First-principles data

r2SCAN+rVV10 shifted to the HSE06 gap predicts that Rb2KLaBr6 (P2_1/c) has a refractive index at long wavelengths of 1.67, an electronic permittivity of 2.79, a refractive index at 589 nm of 1.70, a birefringence at long wavelengths of 0.007, a birefringence at 589 nm of 0.007 and a Abbe number of 37.

r2SCAN shifted to the HSE06 gap predicts that Na6GaF12 (R-3) has a refractive index at long wavelengths of 1.44, an electronic permittivity of 2.07, a refractive index at 589 nm of 1.47, a birefringence at long wavelengths of 0.006, a birefringence at 589 nm of 0.004 and a Abbe number of 16.

r2SCAN+U shifted to the HSE06 gap predicts that Ca2YWO6 (P2_1/c) has a refractive index at long wavelengths of 2.12, an electronic permittivity of 4.51, a refractive index at 589 nm of 1.93, a birefringence at long wavelengths of 0.048, a birefringence at 589 nm of 0.220 and an onset of direct absorption at 1 per μm of 1.70 eV.

r2SCAN+rVV10 shifted to the HSE06 gap predicts that GaAlSe3 (Cc) has a refractive index at long wavelengths of 2.51, an electronic permittivity of 6.32, a refractive index at 589 nm of 2.70, a birefringence at long wavelengths of 0.026, a birefringence at 589 nm of 0.071 and an onset of direct absorption at 1 per μm of 2.67 eV.

r2SCAN+rVV10 shifted to the HSE06 gap gives BSCl (Pnma) a refractive index at long wavelengths of 2.12, an electronic permittivity of 4.48, a refractive index at 589 nm of 2.17, a birefringence at long wavelengths of 0.095, a birefringence at 589 nm of 0.112 and a Abbe number of 30.

r2SCAN shifted to the HSE06 gap gives CsSr2TaO5 (Immm) a refractive index at long wavelengths of 1.92, an electronic permittivity of 3.71, a refractive index at 589 nm of 1.96, a birefringence at long wavelengths of 0.068, a birefringence at 589 nm of 0.073 and a Abbe number of 35.

r2SCAN+rVV10 shifted to the HSE06 gap predicts that Ba2SrTe3 (P-3m1) has a refractive index at long wavelengths of 2.33, an electronic permittivity of 5.42, a refractive index at 589 nm of 2.52, a birefringence at long wavelengths of 0.004, a birefringence at 589 nm of 0.007 and an onset of direct absorption at 1 per μm of 2.84 eV.

r2SCAN+U shifted to the HSE06 gap gives bonaccordite (Ni2FeO2(BO3)) a refractive index at long wavelengths of 2.06, an electronic permittivity of 4.23, a refractive index at 589 nm of 2.14, a birefringence at long wavelengths of 0.079, a birefringence at 589 nm of 0.117 and a Abbe number of 16.

r2SCAN shifted to the HSE06 gap gives Bi3AlMo2O12 (C2/c) a refractive index at long wavelengths of 2.27, an electronic permittivity of 5.15, a refractive index at 589 nm of 2.36, a birefringence at long wavelengths of 0.076, a birefringence at 589 nm of 0.101 and a Abbe number of 19.

r2SCAN+rVV10 shifted to the HSE06 gap gives C15H12Cl2N2O2 (P-1) a refractive index at long wavelengths of 1.88, an electronic permittivity of 3.55, a refractive index at 589 nm of 1.99, a birefringence at long wavelengths of 0.635, a birefringence at 589 nm of 0.812 and a Abbe number of 9.5.

r2SCAN+rVV10 shifted to the HSE06 gap gives SrGa2Te4 (I4/m) a refractive index at long wavelengths of 2.85, an electronic permittivity of 8.15, a refractive index at 589 nm of 3.40, a birefringence at long wavelengths of 0.300, a birefringence at 589 nm of 0.406 and an onset of direct absorption at 1 per μm of 2.25 eV.

r2SCAN+U+rVV10 shifted to the HSE06 gap gives Cs2NaWCl6 (Fm-3m) a refractive index at long wavelengths of 1.83, an electronic permittivity of 3.33, a refractive index at 589 nm of 1.86, a Abbe number of 30, an onset of direct absorption at 1 per μm of 3.93 eV and a calculated onset above band gap of 0.78 eV.

r2SCAN shifted to the HSE06 gap gives Mg2Zn3SeS4 (I-4m2) a refractive index at long wavelengths of 2.18, an electronic permittivity of 4.74, a refractive index at 589 nm of 2.26, a birefringence at long wavelengths of 0.014, a birefringence at 589 nm of 0.016 and a Abbe number of 20.

r2SCAN+rVV10 shifted to the HSE06 gap predicts that (PH4)(HI2) (Cm) has a refractive index at long wavelengths of 1.91, an electronic permittivity of 3.64, a refractive index at 589 nm of 1.98, a birefringence at long wavelengths of 0.349, a birefringence at 589 nm of 0.411 and a Abbe number of 17.

r2SCAN shifted to the HSE06 gap gives RbNdF4 (Pnma) a refractive index at long wavelengths of 1.53, an electronic permittivity of 2.34, a refractive index at 589 nm of 1.54, a birefringence at long wavelengths of 0.008, a birefringence at 589 nm of 0.009 and a Abbe number of 94.

r2SCAN+U+rVV10 shifted to the HSE06 gap gives Na3Li3MnI8 (R-3m) a refractive index at long wavelengths of 1.94, an electronic permittivity of 3.78, a refractive index at 589 nm of 2.00, a birefringence at long wavelengths of 0.007, a birefringence at 589 nm of 0.009 and a Abbe number of 25.

r2SCAN+U shifted to the HSE06 gap predicts that MgCoMn3O8 (R-3m) has a refractive index at long wavelengths of 2.31, an electronic permittivity of 5.32, a refractive index at 589 nm of 2.48, a birefringence at long wavelengths of 0.345, a birefringence at 589 nm of 0.434 and an onset of direct absorption at 1 per μm of 2.67 eV.

r2SCAN+rVV10 shifted to the HSE06 gap gives CsGaSbH (P3m1) a refractive index at long wavelengths of 2.82, an electronic permittivity of 7.96, a refractive index at 589 nm of 2.98, a birefringence at long wavelengths of 0.676, a birefringence at 589 nm of 0.631 and an onset of direct absorption at 1 per μm of 1.37 eV.

r2SCAN+rVV10 shifted to the HSE06 gap predicts that GdOAt (P4/nmm) has a refractive index at long wavelengths of 2.25, an electronic permittivity of 5.06, a refractive index at 589 nm of 2.33, a birefringence at long wavelengths of 0.130, a birefringence at 589 nm of 0.151 and a Abbe number of 21.

r2SCAN shifted to the HSE06 gap predicts that germanium monosulfide (P2_12_12_1) has a refractive index at long wavelengths of 3.01, an electronic permittivity of 9.09, a refractive index at 589 nm of 3.48, a birefringence at long wavelengths of 0.027, a birefringence at 589 nm of 0.127 and an onset of direct absorption at 1 per μm of 1.91 eV. When GeS (Pnma) is measured, the refractive index is 3.267 (at 589 nm) and the electronic permittivity is 14.8 (along c).

r2SCAN+rVV10 shifted to the HSE06 gap gives alpha-arsenic triselenide a refractive index at long wavelengths of 3.04, an electronic permittivity of 9.26, a refractive index at 589 nm of 3.54, a birefringence at long wavelengths of 0.400, a birefringence at 589 nm of 0.509 and an onset of direct absorption at 1 per μm of 2.31 eV. Experiment gives it a refractive index of 2.966 (monoclinic, single crystal, at 632 nm, principal index n2, smaller of two listed). Experiment gives As2Se3 (phase not stated) an electronic permittivity of 10.5 (along a, 300 K).

r2SCAN shifted to the HSE06 gap with spin–orbit coupling predicts that TlH2Cl3 (C2/c) has a refractive index at long wavelengths of 1.82, an electronic permittivity of 3.31, a refractive index at 589 nm of 1.86, a birefringence at long wavelengths of 0.115, a birefringence at 589 nm of 0.121 and a Abbe number of 27.

r2SCAN+U shifted to the HSE06 gap gives YAcCr2O8 (F222) a refractive index at long wavelengths of 2.09, an electronic permittivity of 4.36, a refractive index at 589 nm of 2.32, a birefringence at long wavelengths of 0.150, a birefringence at 589 nm of 0.187 and an onset of direct absorption at 1 per μm of 2.30 eV.

r2SCAN+rVV10 shifted to the HSE06 gap gives Li2CuPuCl8 (P-1) a refractive index at long wavelengths of 1.93, an electronic permittivity of 3.72, a refractive index at 589 nm of 2.06, a birefringence at long wavelengths of 0.185, a birefringence at 589 nm of 0.296 and an onset of direct absorption at 1 per μm of 2.43 eV.